## orthorhombic Mn3HgS4 [Pmm2]
PBEsol results
remark: not the ground state
N(E) within ~0.2 eV of EF: 0.321 states/eV per atom
spin polarisation in the vicinity of the Fermi level: -53.81 %
highest spin magnetic moment among all atomic sites: 4.282 μ_B

## tetragonal NaAg2PS4 [I-42m]
PBEsol results
calculated Eg (direct): 1.959 eV

## GaPbBi2 [Fm-3m]
AM05 results
E_f: 0.11 eV atom⁻¹

## monoclinic SnGe5 [Cm], under an applied pressure of 2 GPa
PBEsol results
V/N: 24.0 Å³/atom

## monoclinic SrNiPt3S5O3 [Cm]
BLYP results
magnetization M: 0.15 Bohr magnetons per atom

## Sn2GeSi5 [Cmm2]
LDA results
remark: doubtful: the gap is so narrow that the bands may be inverted
hole effective mass (harmonic mean over directions): 0.172 m0

## Mn3CuAl4 [Pmmm]
SevenNet-l3i5 (machine-learned potential) results
V/N: 12.7 Å³/atom

## Mo2V2FeCoGa2 [P-4m2]
PBEsol results
V/N: 13.1 Å³/atom

## monoclinic NaLu2NbO6 [P2_1/c]
MACE-MPA-0 (machine-learned potential) results
E_f: -3.16 eV atom⁻¹

## UFe5Si3 [P4/mmm]
PBEsol results
remark: doubtful
magnetization M: 0.30 Bohr magnetons per atom

## monoclinic C9H3Cl2NO2S [C2/c]
r2SCAN+D4 results
remark: doubtful
hole effective mass (harmonic mean over directions): 5.743 m0

## monoclinic Ru7Sn3 [C2/m]
HSE12s results
calculated Eg: 0.00 eV

## monoclinic HgHO [C2/m]
r2SCAN+D3(BJ) results
conduction-band effective mass: 0.26 m0

## tetragonal Fe2InSi [P4/mmm]
MACE-MPA-0 (machine-learned potential) results
bulk modulus: 98 GPa

## cubic Zr4Ni5Ag3Sn4 [P-43m]
optB88-vdW results
N(E) within ~0.4 eV of EF: 0.382 states/eV per atom

## orthorhombic Ca2Ir2In [Immm]
PET-OMAD-S (machine-learned potential) results
bulk modulus: 88 GPa

## AlNi6Ga [P4/mmm]
LDA results
magnetization M: 0.14 Bohr magnetons per atom

## orthorhombic La2NiO4 [Cmce]
PBEsol results
remark: doubtful: it relaxed to a cell whose proportions differ from the given one's by over 8%
E_f: -2.72 eV atom⁻¹

## tetragonal Ti4WCu3 [P4/mmm]
r2SCAN results
E_f: -0.06 eV atom⁻¹

## hexagonal lead sulfide (PbS) [P6_3mc], biaxially strained by -2% in the (0001) plane
GLLB-SC results
hole effective mass (harmonic mean over directions): 0.457 m0
measured: unstrained PbS (Fm-3m): hole mass 0.1 m_e (approximate)

## trigonal Na2BePbP2 [P3m1], biaxially strained by -1% in the (0001) plane
HSE06 results
V/N: 21.5 Å³/atom

## Rh2NiCu2Al5 [Cm]
SevenNet-l3i5 (machine-learned potential) results
G_VRH: 51.80 GPa
polycrystalline Young's modulus (Hill): 137.9 GPa
Poisson's ratio (Voigt–Reuss–Hill average): 0.331
polycrystalline longitudinal sound velocity: 5.816 km s⁻¹
aggregate shear-wave velocity VS: 2.924 km s⁻¹
Debye characteristic temperature from elastic data: 401.0 K

## Ta4Ru5Al [P4/mmm]
PET-OMat-S (machine-learned potential) results
E_f: -0.44 eV atom⁻¹

## hexagonal KNbS2 [P-6m2]
PBEsol results
hole effective mass (harmonic mean over directions): 0.494 m0
G_VRH: 49.24 GPa
polycrystalline Young's modulus (Hill): 121.9 GPa
elastic stiffness c11: 147.4 GPa
elastic stiffness c12: 51.07 GPa

## C10H2F4O2Te [P-1]
HSEsol results
calculated Eg (direct): 3.657 eV

## orthorhombic Ga2B4N3As3 [Amm2]
rVV10 results
hole effective mass (harmonic mean over directions): 0.434 m0

## cubic manganese aluminum (MnAl) [Pm-3m], biaxially strained by -0.5% in the (110) plane
r2SCAN-L results
magnetization M: 0.96 Bohr magnetons per atom

## rock salt yttrium nitride [Fm-3m], under uniaxial strain of -0.75% in the [001] direction
QSGW results
calculated Eg (direct): 1.817 eV
measured: unstrained YN (Fm-3m): smallest direct gap 1.45 eV (powder, optical absorption edge)

## trigonal ordered Cd0.5Mg0.5S0.25Se0.75 [P3m1]
PET-OMAD-S (machine-learned potential) results
remark: without LO-TO splitting
maximum zone-center phonon frequency (no LO-TO splitting): 343 cm⁻¹

## Mg2In2O3Te2 [P-3m1]
r2SCAN+D3(BJ) results
E_f: -1.45 eV atom⁻¹

## orthorhombic Nb2Mo2CN2 [Imm2]
HSE06 results
calculated Eg: 0.00 eV

## C15 HfW2 [Fd-3m]
PBEsol results
N(E) within ~0.2 eV of EF: 0.417 states/eV per atom
G_VRH: 98.63 GPa
polycrystalline Young's modulus (Hill): 259.9 GPa
elastic stiffness c11: 351.2 GPa
elastic stiffness c12: 180.3 GPa
elastic stiffness c44: 108.6 GPa